Calculated properties

According to PBEsol, GeSb2SeTe3 in Imm2 (at 3 GPa) has an atomic volume of 27.9 Å3/atom.
According to PET-OMAD-S (machine-learned potential), ilmenite-type LiNbO₃ in R3̄, no. 148 has an atomic volume of 11.0 Å3/atom. Experimentally, it has a volume of 11.26 Å³/atom (diffraction).
According to MACE-MPA-0 (machine-learned potential), Mg3ZnO4 in Cmmm (-1% biaxial strain in the (001) plane) has an atomic volume of 9.6 Å3/atom.
According to PBEsol, hexagonal close-packed Ti has an atomic volume of 16.7 Å3/atom. As measured, it has a volume of 17.66 Å³/atom (diffraction).
According to r2SCAN, TiAlO₃ in R3c, no. 161 has an atomic volume of 9.5 Å3/atom.
According to GFN1-xTB (tight binding), Co₂Ni₂GeSi₃ in Pm, no. 6 ([001] axis strained uniaxially by +2%) has an atomic volume of 13.1 Å3/atom.
At the PBEsol level, smithsonite (ZnCO3) in R-3c (-1.5% biaxial strain in the (10-10) plane) shows an atomic volume of 9.2 Å3/atom. Experiment gives unstrained ZnCO3 (R-3c) a volume of 9.39 Å³/atom (diffraction).
According to PET-OMat-S (machine-learned potential), SnGe₄Te₅ in I4/mmm, no. 139 (at p = 6 GPa) has an atomic volume of 25.4 Å3/atom.
According to PBE, AlGa₂N₃ in P3̄m1, no. 164 has an atomic volume of 9.3 Å3/atom.
According to PET-OMat-S (machine-learned potential), InAl₃PAs₃ in Pm, no. 6 ([001] axis strained uniaxially by -2.4%) has an atomic volume of 23.9 Å3/atom.
At the PBEsol level, Sr2SnZrO6 in P4/mmm (at 12 GPa) shows an atomic volume of 12.8 Å3/atom.
At the r2SCAN+D3(BJ) level, beta-BiI in C2/m (+2.4% biaxial strain in the (100) plane) shows an atomic volume of 42.0 Å3/atom. Experiment gives unstrained BiI (C2/m) a volume of 39.78 Å³/atom (diffraction).
At the PBE level, rhombohedral Sb ([11̄00] axis strained uniaxially by -0.75%) shows an atomic volume of 31.7 Å3/atom. In the lab, unstrained Sb (R-3m) shows a volume of 30.21 Å³/atom (299 K, diffraction).
According to PBEsol, TaCo in Pm3̄m, no. 221 has an atomic volume of 13.9 Å3/atom.
At the MACE-MPA-0 (machine-learned potential) level, AuFeO₂ in C2/m, no. 12 (remark: doubtful) shows an atomic volume of 13.0 Å3/atom.
At the PBE level, AgCuAl₂ in P6̄m2, no. 187 shows an atomic volume of 15.5 Å3/atom.
According to LDA, cubic CsPbBr3 in Pm-3m (+0.75% biaxial strain in the (001) plane) has an atomic volume of 39.3 Å3/atom. In experiments on unstrained CsPbBr3 (Pm-3m), the volume is 40.45 Å³/atom (diffraction).
According to MACE-MPA-0 (machine-learned potential), BaSrZr₂O₆ in Amm2, no. 38 has an atomic volume of 15.1 Å3/atom.
At the PET-MAD-S 1.6 (machine-learned potential) level, Ta₃Nb₂C₅ in R3̄m, no. 166 ((0001) in-plane biaxial strain of +1%) shows an atomic volume of 11.3 Å3/atom.
At the PBE level, CdMnSe2 in P3m1 shows an atomic volume of 27.8 Å3/atom.
At the rVV10 level, Sn₄Ge₄Te₉S₃ in P1, no. 1 shows an atomic volume of 32.4 Å3/atom.
According to PBEsol, YNbO₄ in Cmmm, no. 65 has an atomic volume of 13.2 Å3/atom. In the lab, YNbO4 (C2/c) shows a volume of 12.22 Å³/atom (diffraction).
According to PET-OMAD-S+D3(BJ) (machine-learned potential), TiO₂ in P4₂/nmc, no. 137 has an atomic volume of 9.4 Å3/atom. As measured, TiO2 (P42/mnm) has a volume of 10.41 Å³/atom (diffraction).
According to r2SCAN, Co₃PdSi₄ in R3, no. 146 has an atomic volume of 11.4 Å3/atom.